DFT results

## In2GaAlO6 (P-6m2)
hybrid DFT (HSE06) results
calculated widest gap near the Fermi level: 3.528 eV
calculated gap between filled and empty levels: 3.528 eV

## SnSi4C5 (R3m), neutral Sn(Si) (site 4 of 4), supercell of 40 atoms
DFT (PBE) results
calculated widest gap near the Fermi level: 1.205 eV
calculated gap between filled and empty levels: 1.205 eV

## Ag3CuI4 (P-43m), neutral V(Cu), supercell of 32 atoms
GFN1-xTB (tight binding) results
calculated widest gap near the Fermi level: 2.866 eV
calculated gap between filled and empty levels: 0.000 eV

## CuAlAsBr (I2_12_12_1), Pb(Al), with 12.5% lead and -1.6% equibiaxial strain parallel to (001) in the ordered crystal's frame
revPBE+D3 results
calculated widest gap near the Fermi level: 0.257 eV
calculated gap between filled and empty levels: 0.000 eV

## Cu3In2AlO6 (C2/m), neutral V(O) (next to 1 Al and 1 Cu), supercell of 36 atoms
PBEsol0 results
calculated widest gap near the Fermi level: 3.345 eV
calculated gap between filled and empty levels: 3.345 eV

## diamond cubic Si (Fd-3m), Sb substituting for Si, 6.25% Sb
DFT (r2SCAN) results
calculated widest gap near the Fermi level: 0.401 eV
calculated gap between filled and empty levels: 0.000 eV
expt.: undoped Si (diamond cubic, Fd-3m): band gap 1.1 eV

## Na3Ag2Cl5 (Immm), neutral V(Ag), supercell of 30 atoms
hybrid DFT (HSE06) results
calculated widest gap near the Fermi level: 3.610 eV
calculated gap between filled and empty levels: 0.172 eV
largest spin moment on one atom: 0.177 μB

## scheelite-type HfGeO4
HSE06@PBE results
calculated widest gap near the Fermi level: 6.226 eV
calculated gap between filled and empty levels: 6.226 eV

## Sn3GeO8 (Immm)
HSE06@PBE results
calculated widest gap near the Fermi level: 2.714 eV
calculated gap between filled and empty levels: 2.714 eV

## Mg2NCl (R-3m)
PBE0@PBE results
calculated widest gap near the Fermi level: 4.373 eV
calculated gap between filled and empty levels: 4.373 eV

## HfZrGe2O8 (C2)
HSE06@PBE results
calculated widest gap near the Fermi level: 6.136 eV
calculated gap between filled and empty levels: 6.136 eV

## Al4SbPAs2 (Pm), neutral P(Sb), supercell of 32 atoms
HSE06@PBE results
calculated widest gap near the Fermi level: 1.511 eV
calculated gap between filled and empty levels: 1.511 eV